At the DFT-LDA level, Na2KP (R3m) (remark: doubtful: it includes the strain energy of another functional's geometry) shows an enthalpy of formation of -0.29 eV/atom. According to rSCAN, 1T-molybdenum disulfide (2 GPa) has a DOS near E_F (about ±0.2 eV) of 0.393 states/eV per atom and an average band velocity magnitude at E_F of 4.080 10⁵ m/s. At the DFT (PBEsol) level, Lu4CGa2 (I4/mmm) shows a DOS near E_F (about ±0.2 eV) of 0.252 states/eV per atom, a Hill shear modulus of 25.49 GPa, an E_VRH of 68.88 GPa, an elastic tensor component C11 of 180.5 GPa, an elastic tensor component C12 of 8.20 GPa and an elastic tensor component C13 of 48.10 GPa. According to SevenNet-l3i5+D3(BJ) (machine-learned potential), C14H20AgF12N2O2 (P2/c) has a lowest zone-centre optic mode frequency (negative when imaginary) of 17.62 1/cm. According to DFT (PBEsol), TiGa4O8 (C2/m) has a median optical transition energy E_med of 7.579 eV. Measurements on C8H10N2O3 (Cc) at ambient pressure find a volume of 10.17 Å³/atom (223 K, diffraction). At the PET-OMat-S+D3(BJ) (machine-learned potential) level, C8H10N2O3 (Cc) (8 GPa) shows an atomic volume of 7.1 Å³/atom. At the AM05 level, NbMoSn2S8 (C2/m) shows a DOS near E_F (about ±0.4 eV) of 0.463 states/eV per atom. According to r2SCAN meta-GGA, Na2CdBr4 (Cmmm) has an enthalpy of formation of -1.60 eV/atom. At the DFT-LDA level, potassium hexaiodotellurate (I4/m) shows an electron band mass of 0.55 m_e. At the DFT (PBEsol) level, ordered In0.2Al0.4Ga0.4Sb (P1) shows an electron band mass of 0.03 m_e. At the rSCAN level, Ga2HgTe2Se2 (P1) shows a computed E_gap of 1.18 eV. According to PET-MAD-S 1.6+D3(BJ) (machine-learned potential), MgHg3Se3Te (P3m1) (+3% biaxial strain in the (11-20) plane) has an atomic volume of 30.6 Å³/atom. According to HSE06 hybrid DFT, Nb4Ta3Mo2 (P-3m1) has an atomic volume of 17.2 Å³/atom. According to MS1, ordered Sc2S0.5Se0.5Te2 (Cm) (remark: doubtful) has an electron band mass of 0.56 m_e. According to MACE-MPA-0 (machine-learned potential), In2GaPSb2 (I-4m2) has a Hill shear modulus of 22.17 GPa, an E_VRH of 57.91 GPa, an elastic tensor component C11 of 84.74 GPa, an elastic tensor component C12 of 23.16 GPa, an elastic tensor component C13 of 40.92 GPa and an elastic tensor component C33 of 67.53 GPa. In the lab, YVO4 (I41/amd) shows a volume of 13.28 Å³/atom (diffraction). According to PET-OMat-S (machine-learned potential), scheelite-type yttrium orthovanadate (I41/a) has an atomic volume of 12.2 Å³/atom. According to PET-OMat-S (machine-learned potential), SnAg2SbS4 (P2/m) has a lowest zone-centre optic mode frequency (negative when imaginary) of 50.00 1/cm. According to MS0, Mo2Pt2Se7Te (P3m1) has a DOS near E_F (about ±0.4 eV) of 0.482 states/eV per atom. According to DFT (PBEsol), In2BaTe4 (I422) has an atomic volume of 36.1 Å³/atom. At the r2SCAN meta-GGA level, CoFe4Mn3 (P2/m) (remark: doubtful) shows a total magnetic moment per atom of 1.79 μB/atom. At the WC level, MgNi5 (P-62m) shows a DOS near E_F (about ±0.2 eV) of 1.389 states/eV per atom, a spin polarisation in the vicinity of the Fermi level of -64.18 % and a largest on-site spin moment of 0.445 μB. In experiments on unstrained OsS2 (Pa-3), the optical gap is 2.0 eV (298 K). According to PBE0, osmium disulfide (Pnnm) (using the FeS2 cell parameters) has a computed E_gap of 1.77 eV. At the DFT (PBEsol) level, Ti3SnC2Se2 (P3m1) shows a DOS near E_F (about ±0.2 eV) of 0.392 states/eV per atom. According to CAM-B3LYP, MnPbLi2Cl6 (P-1) (↑↑↓) has a total magnetic moment per atom of 0.17 μB/atom.